Computed values

DFT-LDA run on CsCl-type ScCu finished: volume = 16.0 Å^3/atom; vs expt.: volume = 17.26 Å³/atom (diffraction)
DFT-LDA run on defect chalcopyrite CdGa2Se4 (I-4) finished: reciprocal of the direction-averaged inverse hole effective mass = 0.247 m0
LDA (VWN) run on fluorite-type strontium chloride (Fm-3m, cubic), -3% uniaxial deformation along [111] finished: computed smallest direct gap = 5.141 eV; vs expt.: unstrained SrCl2 (Fm-3m): band gap = 7.5 eV
HSE06@PBE run on wurtzite zinc oxide (P6₃mc, hexagonal) finished: computed bandgap energy = 2.58 eV; vs expt.: band gap = 3.37 eV (powder, 10 K, photoluminescence)